Computed values

crystal & space group & case & experiment & method & result \\
\hline
MgRhZn & - & (001) film, about 14 Å thick (on the ordered crystal's own axes), with In for the outermost Mg & - & DFT (PBEsol) & density of states within about 0.2 eV of the Fermi energy 0.479 states/eV per atom \\
defect stannite ZnGa2Se4 & I-42m & Ge substituting for Ga, 1 in 10 & undoped ZnGa2Se4 (defective stannite, I-42m): band gap 2.32 eV (single crystal, 298 K, optical absorption) & HSE06 hybrid DFT & computed largest E_g near the Fermi energy 1.064 eV; computed energy separation between the highest filled and lowest empty states 0.330 eV; net magnetic moment of the simulation cell (spin only) 1 Bohr magnetons; max. atomic spin moment m_s 0.146 Bohr magnetons \\
Mg3ZnS3Te & Pmm2 & - & - & HSE06 hybrid DFT & unit-cell edge length a 4.087 Å; b lattice parameter 4.135 Å; lattice parameter c 11.46 Å; mass density 3.103 g/cc; average nearest-neighbour interatomic distance 2.469 Å; average distance from S to its 4 nearest neighbors 2.455 Å \\
Cd₂Cu₄Se₄SnTe₄Ti & Amm2, orthorhombic & - & - & DFT (PBEsol) & average volume per atom 26 A^3/atom \\